DFT results

DFT-PBE gives the (110) surface of B3 aluminum arsenide (6.1 Å thick film) a computed band gap of 0.34 eV. Experimentally, bulk AlAs (F-43m) has a band gap of 2.2 eV (298 K). hybrid DFT (HSE06) gives the (010) surface of InBr (indium(I) bromide) (space group Cmcm, No. 63) (12.1 Å thick film) a computed band gap of 1.56 eV. When bulk InBr (Cmcm) is measured, the band gap is 2.13 eV (single crystal, 2 K, wavelength-modulated absorption). DFT-PBEsol gives the (10-10) surface of 2H-silicon carbide (space group P6_3mc, No. 186) (hydrogen-terminated film, 13.3 Å thick) a computed band gap of 2.45 eV. Experiment gives bulk SiC (P63mc) a band gap of 3.33 eV (optical). hybrid DFT (HSE06) predicts that a nanosheet of Sb2SeTe2 (space group R3m, No. 160) (3 ML) has a computed band gap of 0.24 eV. Measurements on bulk Sb2SeTe2 (alloy, R-3m) find a band gap of 0.42 eV (98 K, FTIR). DFT (r2SCAN) gives Ca3Ag3As2P (space group P-62m, No. 189) a computed band gap of 0.00 eV. hybrid DFT (HSE06) predicts that a nanosheet of WMoTe2S2 has a computed band gap of 1.79 eV. DFT-PBE predicts that ordered Sc0.6Ga0.4N (space group I4/mmm, No. 139) has a computed band gap of 0.39 eV. DFT-PBEsol gives MgZnAl4O8 (space group F-43m, No. 216) a computed band gap of 4.37 eV. optB88-vdW predicts that a nanosheet of BiSbBr6 (space group R3, No. 146) (1L) has a computed band gap of 2.60 eV. vdW-DF-C09 gives a sheet of SiV2MoO10 (space group P-4) (2 layers) a computed band gap of 1.74 eV. DFT-PBEsol gives InGa2Al2As5 (space group R3m, No. 160) (remark: doubtful: the gap is so narrow that the bands may be crossed or inverted) a computed band gap of 0.07 eV. DFT (r2SCAN) predicts that Y3AlO6 (space group R3) has a computed band gap of 5.24 eV. DFT (r2SCAN) gives Al6SbAs4P (space group Cm, No. 8) a computed band gap of 1.87 eV. vdW-DF-C09 predicts that Li4Sr3PbN4 (space group I-42m) has a computed band gap of 0.66 eV. PBE+D3 predicts that a nanosheet of Bi2InSbTe6 (space group Cm, No. 8) (2 ML) has a computed band gap of 0.36 eV. PBE+D3(BJ) predicts that W2Re2S7Se (space group Pm, No. 6) has a computed band gap of 0.00 eV. DFT-PBE gives the (010) surface of Li3Ga2AlO6 (space group C2/m) (13.0 Å film) a computed band gap of 2.77 eV. DFT-PBE gives the (11-20) surface of In3Al2P3As2 (space group R3m, No. 160) (4.1 Å thick film) a computed band gap of 1.90 eV. revPBE predicts that the (010) surface of ZrPtSi2 (space group Pmc2_1, No. 26) (13.8 Å thick film) has a computed band gap of 0.00 eV. rSCAN gives SiGe (space group Iba2) a computed band gap of 0.00 eV. In experiments on Si0.5Ge0.5 (alloy, amorphous), the optical gap is 1.43 eV (film, hydrogenated a-Si,Ge:H, about 50 at.% Ge, magnetron sputtered, Tauc plot). HSE06@PBE gives the (110) surface of GeSiC2 (space group I-42d) (9.5 Å film, hydrogen-capped) a computed band gap of 3.09 eV. HSEsol gives the (11-20) surface of Pb2SnS2Se (space group P3m1, No. 156) (4.3 Å thick film) a computed band gap of 2.01 eV. GW (G0W0@PBE) gives YNbO4 (yttrium niobate) (space group P2_1, No. 4) a computed band gap of 4.00 eV. In experiments on YNbO4 (C2/c), the optical gap is 4.3 eV (luminescence excitation spectrum). DFT-PBE predicts that the (100) surface of InAgTe2 (space group P-42_1m, No. 113) (7.3 Å thick film) has a computed band gap of 0.77 eV. Measurements on bulk InAgTe2 (chalcopyrite, I-42d) find a band gap of 0.97 eV (300 K). HSE03 gives ReSTe (space group F-43m) a computed band gap of 0.38 eV. DFT-PBE predicts that the (100) surface of β-gallium(III) oxide (6.0 Å thick film) has a computed band gap of 2.24 eV. When bulk Ga2O3 (β, C2/m) is measured, the optical gap is 4.7 eV (single crystal, (100) face, UV transmission). hybrid DFT (HSE06) predicts that the (010) surface of NbVO5 (space group Cm, No. 8) (7.4 Å thick film) has a computed band gap of 3.47 eV. DFT-PBEsol predicts that the (11-20) surface of Zn2SSe (space group R3m) (3.9 Å film) has a computed band gap of 2.64 eV. TPSS predicts that the (100) surface of ZrO2 (space group P42/nmc) (5.4 Å film) has a computed band gap of 2.73 eV. Measurements on bulk ZrO2 (tetragonal, P42/nmc) find a band gap of 5.8 eV. GLLB-SC predicts that ordered AlP0.5As0.5 (space group Cm, No. 8) has a computed band gap of 2.62 eV. DFT-PBE predicts that the (110) surface of zinc blende gallium(III) nitride (space group F-43m, No. 216) (6.4 Å thick film) has a computed band gap of 1.52 eV. As measured, bulk GaN (zincblende, F-43m) has a band gap of 3.3 eV (0 K). HSE06+D3(BJ) gives Nb2S5 (space group C2, No. 5) a computed band gap of 1.22 eV.